Ba₃Ru₂CrO₉ (P6₃/mmc) by PBE+U => enthalpy of formation -2.40 eV atom⁻¹
Ga₂AlN₃ (R3) by DFT-r2SCAN => enthalpy of formation -0.98 eV atom⁻¹
AlTiCN (P4/mmm) by DFT (LDA) => density of electronic states g(E) within roughly 0.2 eV on either side of the Fermi level 0.064 states/eV per atom
NbP (I4₁md) by DFT-PBEsol => Voigt–Reuss–Hill shear modulus 115.0 GPa, aggregate Young's modulus Y (VRH) 290.1 GPa, single-crystal elastic constant C11 347.2 GPa, single-crystal elastic constant C12 166.7 GPa, single-crystal elastic constant C13 134.3 GPa, single-crystal elastic constant C33 279.1 GPa [experiment: C11 350 GPa (tetragonal non-centrosymmetric, single crystal, 77 K, ultrasound pulse-echo), C33 280 GPa (tetragonal, 1.8 K, ultrasound pulse-echo with density)]
β-quartz SiO₂, ε_biax = +3% in the (112̄0) plane, all other strains zero by BKS (force field) => total energy per atom referenced to zero strain 29.11 meV per atom, mean in-plane stress (negative in compression) 10.73 GPa
SiGe₁₁ (P3m1), uniaxial [112̄0] strain of -0.75% by Tersoff (force field) => cell volume per atom 22.3 A^3/atom
SnPbSi₄Ge₆ (C222) by DFT-PBE => cell parameter a 5.812 Å, b-axis length 17.66 Å, cell length c 5.813 Å, ρ 4.867 g/cc, average nearest-neighbour interatomic distance 2.494 Å
In₂As₃Al₃N₈ (Pm) by DFT-PBE => cell volume per atom 13.4 A^3/atom
HfMoN2 (P-6m2) by DFT-r2SCAN => ρ 9.994 g/cc, average nearest-neighbour interatomic distance 2.087 Å, cell parameter a 3.615 Å, cell length c 4.439 Å, mean Hf-site bond distance (CN = 4) 2.120 Å
natisite-type Li₂TiSiO₅, ε_biax = +1.5% in the (001) plane, all other strains zero by DFT-PBE => calculated minimum direct energy gap 3.428 eV
Ag₂Mg₂CS (P4mm) by PET-MAD-S 1.6 (machine-learned potential) => cell volume per atom 17.8 A^3/atom
ordered ZnSe₀.₅Te₀.₅ (R3m), (0001) biaxial strain, ε = +0.5% by DFT-PBEsol (remark: without LO-TO splitting) => maximum zone-center phonon frequency (no LO-TO splitting) 212 cm^-1
IrCo3Si4 (R3), +2% uniaxial strain along [0001], other dimensions held by SevenNet-0 (machine-learned potential) => lowest optical-branch frequency at the BZ center (negative for an imaginary mode) 101.8 cm^-1
Hf₃NbO₈ (I4̄2m), uniaxial [001] strain of -0.5% by MACE-MPA-0 (machine-learned potential) => total energy per atom referenced to zero strain 0.246 meV per atom, tension-positive uniaxial stress -1.466 GPa
Ge3Si (P-4m2) by GFN1-xTB (tight binding) => Voigt–Reuss–Hill shear modulus 36.25 GPa, aggregate Young's modulus Y (VRH) 93.21 GPa, single-crystal elastic constant C11 125.4 GPa, single-crystal elastic constant C12 38.39 GPa, single-crystal elastic constant C13 54.35 GPa, single-crystal elastic constant C33 107.4 GPa
monoclinic ZrO₂ by rigid-ion Morse (force field) => cell volume per atom 11.8 A^3/atom [experiment: volume 11.72 Å³/atom (diffraction)]